Computed values

## CdSnO₂ [P2₁/m, No. 11]
rev-vdW-DF2 results
volume: 17 Å³/atom

## scandium niobate (ScNbO₄) [Pmn2₁, No. 31], -2% axial strain in the [001] direction
DFT-PBEsol results
volume: 11 Å³/atom

## Hf₂ZrVTe₈ [P-3m1, No. 164]
PBE+D3(BJ) results
volume: 27 Å³/atom

## Ti₂Nb₂VN₅ [I4mm, No. 107]
DFT-PBEsol results
volume: 10 Å³/atom

## Pb₃HfTi₂O₉ [Cmmm, No. 65]
DFT-r2SCAN results
volume: 13 Å³/atom

## open-framework silicon (Si24)
PET-MAD-S 1.6 (machine-learned potential) results
volume: 22 Å³/atom
experiment: Si (Fd-3m): volume = 20.02 Å³/atom (300 K, diffraction)

## ordered ZrS₁.₅Se₀.₅ [P3m1, No. 156]
PBE+D3(BJ) results
volume: 23 Å³/atom

## LiZr₂S₄ [C2/m, No. 12]
DFT-PBEsol results
volume: 20 Å³/atom

## Hf3Ta2NbC6 [C2/m], +1% biaxial strain in the (001) plane
DFT-PBE results
volume: 12 Å³/atom

## TiNiCu [I4mm, No. 107], +1% axial strain in the [110] direction
EAM (force field) results
remark: doubtful: it relaxed to a cell whose proportions differ from the given one's by over 8%
volume: 14 Å³/atom

## ordered Zr₀.₅Ti₀.₅Cu [P4mm, No. 99], +0.5% biaxial strain parallel to (001)
DFT-PBEsol results
volume: 15 Å³/atom

## PbSnI₄ [R-3m, No. 166], +1% biaxial strain parallel to (0001)
rev-vdW-DF2 results
volume: 42 Å³/atom

## La₂GeSiO₇ [Cm, No. 8]
MACE-MPA-0 (machine-learned potential) results
volume: 16 Å³/atom

## ScInGa₂O₆ [P-3m1, No. 164]
vdW-DF results
volume: 12 Å³/atom

## ilmenite-type MnNiO₃ [R-3, No. 148]
PET-OMat-S (machine-learned potential) results
remark: not the ground state
volume: 10 Å³/atom

## PtNi₃Si₄ [Pm, No. 6]
DFT-r2SCAN results
volume: 13 Å³/atom

## Os [P63/mmc], at 5 GPa
MACE-MPA-0 (machine-learned potential) results
volume: 14 Å³/atom
experiment: Os (P63/mmc) at ambient pressure: volume = 13.99 Å³/atom (diffraction)

## Er₃Co₂Si₃ [Cmcm, No. 63]
DFT-PBE results
volume: 18 Å³/atom

## Ge₂ZrSiO₆ [Amm2, No. 38]
DFT-PBE results
volume: 13 Å³/atom

## Pb2ZrTiO6 [Pmm2], started as Pm
DFT-r2SCAN results
volume: 14 Å³/atom

## Sn2Si3 [Imm2]
PET-OMAD-S (machine-learned potential) results
volume: 25 Å³/atom

## SnSSe [C2/m, No. 12]
DFT (LDA) results
volume: 23 Å³/atom

## Mg2GeSiN4 [Pc], +2.25% uniaxial strain along [100]
DFT (LDA) results
volume: 11 Å³/atom

## Rb2MnTe2 [Ibam], -2.25% biaxial strain in the (001) plane
PET-OMat-S (machine-learned potential) results
volume: 40 Å³/atom
experiment: unstrained Rb2MnTe2 (Ibam): volume = 39.08 Å³/atom (diffraction)

## Ag₃Cu₃Bi₂ [Pmm2, No. 25]
DFT-PBE results
volume: 19 Å³/atom

## Ga₃P₂N [Cc, No. 9], +2% axial strain in the [100] direction
DFT-PBEsol results
volume: 17 Å³/atom

## orthorhombic platinum silicide
DFT-PBE results
volume: 15 Å³/atom
experiment: volume = 14.79 Å³/atom (diffraction)

## Li2AgAlN2 [Pmn21]
PET-OMat-S (machine-learned potential) results
volume: 11 Å³/atom

## Y3Sc2AlN6 [P3m1], -1% biaxial strain in the (0001) plane
MACE-MPA-0 (machine-learned potential) results
volume: 12 Å³/atom

## vacancy-ordered double perovskite cesium tellurium chloride [Fm-3m, No. 225]
BLYP results
volume: 38 Å³/atom
experiment: volume = 31.65 Å³/atom (diffraction)

## cubic BaZrO3 [Pm-3m], -2% biaxial strain in the (111) plane
DFT-PBE results
volume: 15 Å³/atom
experiment: unstrained BaZrO3 (Pm-3m): volume = 14.73 Å³/atom (diffraction)

## ZnP2O6 [C2/c]
DFT (LDA) results
volume: 11 Å³/atom
experiment: volume = 11.31 Å³/atom (diffraction)